{"formula": "rhombohedral Na2PdBr6", "sg": "R-3, No. 148", "xc": "HSE06", "calculated energy gap [eV]": 1.72}
{"formula": "monoclinic Cu3Ni2SbO6", "sg": "C2/m, No. 12", "xc": "r2SCAN", "formation energy [eV per atom]": -1.08}
{"formula": "Fe3O4", "sg": "Pmma", "xc": "r2SCAN", "average volume per atom [Å³ per atom]": 10.6, "measured": "Fe3O4 (Fd-3m): volume 10.53 Å³/atom (10 K, diffraction)"}
{"formula": "orthorhombic Ni3AlSi", "sg": "Pnma, No. 62", "xc": "PBE", "net magnetization [μ_B/atom]": 0.00}
{"formula": "tetragonal Tl2CaGeTe4", "sg": "I-42m, No. 121", "xc": "HSE06", "calculated energy gap [eV]": 0.71}
{"formula": "orthorhombic PbBiFeS4", "sg": "Imm2, No. 44", "xc": "r2SCAN", "crystallographic density D_x [g/cc]": 5.98, "energy relative to competing phases [meV/atom]": 60, "E_coh [eV per atom]": 3.56}
{"formula": "tetragonal NpTe2", "sg": "P4/nmm, No. 129", "xc": "r²SCAN+rVV10", "average volume per atom [Å³ per atom]": 30.0}
{"formula": "Rb3Ag3P2", "sg": "R-3m", "xc": "HSE06", "average volume per atom [Å³ per atom]": 29.6}
{"formula": "monoclinic KNiO2", "sg": "C2/c, No. 15", "xc": "r2SCAN", "net magnetization [μ_B/atom]": 0.25}
{"formula": "triclinic (C4N2Cl4)(Cl2)2", "sg": "P-1, No. 2", "xc": "r²SCAN+D4", "formation energy [eV per atom]": -0.07}
{"formula": "orthorhombic Sr2FeInO5", "sg": "Ima2, No. 46", "xc": "r²SCAN+U", "crystallographic density D_x [g/cc]": 5.53, "energy relative to competing phases [meV/atom]": 53}
{"formula": "rhombohedral Ta3Co2Si2Te2", "sg": "R3m, No. 160", "xc": "r²SCAN+rVV10", "remark": "the magnetic order is undecided", "net magnetization [μ_B/atom]": 0.06}
{"formula": "KF", "sg": "Cmmm", "case": "no spin", "xc": "r²SCAN+rVV10", "average volume per atom [Å³ per atom]": 20.4, "measured": "KF (Fm-3m): volume 19.11 Å³/atom (diffraction)"}
{"formula": "monoclinic HgTa2O6", "sg": "P21/c, No. 14", "xc": "PBE", "formation energy [eV per atom]": -2.28}
{"formula": "orthorhombic MgMnVO4", "sg": "Imma, No. 74", "xc": "r2SCAN", "crystallographic density D_x [g/cc]": 4.28, "energy relative to competing phases [meV/atom]": -3, "E_coh [eV per atom]": 5.57}
{"formula": "orthorhombic N3Cl", "sg": "Cmc21, No. 36", "xc": "r²SCAN+D4", "net magnetization [μ_B/atom]": 0.00}
{"formula": "hexagonal Mn4CuSn2Sb2", "sg": "P-6m2, No. 187", "xc": "r2SCAN", "formation energy [eV per atom]": -0.09}
{"formula": "rhombohedral NiF3", "sg": "R-3, No. 148", "case": "temperature: 800", "xc": "PET-OMat, by classical dynamics at 300 K", "linear thermal expansion coefficient at 300 K from molecular dynamics with a universal interatomic potential [×10⁻⁶ K⁻¹]": 28.4}
{"formula": "Bi2Sn2Ge5Te10", "sg": "R3m", "xc": "r²SCAN+rVV10", "net magnetization [μ_B/atom]": 0.00}
{"formula": "monoclinic KCr5S8", "sg": "C2/m, No. 12", "xc": "r2SCAN", "m_net per magnetic atom (spins free to rotate) [Bohr magnetons]": 0.00}
{"formula": "ThFe2Co3", "sg": "Cmmm", "xc": "r2SCAN", "largest atomic magnetic moment [Bohr magnetons]": 2.75, "saturation magnetization [T]": 1.18, "unsigned degree of spin polarisation at E_F [%]": 62, "E(lowest non-FM order) − E(FM) [meV per magnetic atom]": 62}
{"formula": "cubic Ni3HgN", "sg": "Pm-3m, No. 221", "xc": "r²SCAN+rVV10", "formation energy [eV per atom]": -0.07}
{"formula": "orthorhombic Mg2CdMnTe4", "sg": "Pnma, No. 62", "xc": "r²SCAN+rVV10", "average volume per atom [Å³ per atom]": 33.5}
{"formula": "monoclinic Ni4SnGe2Si", "sg": "Pm, No. 6", "xc": "r2SCAN", "crystallographic density D_x [g/cc]": 7.89, "energy relative to competing phases [meV/atom]": 86, "E_coh [eV per atom]": 4.53, "D(E_F) [per eV per atom]": 0.33}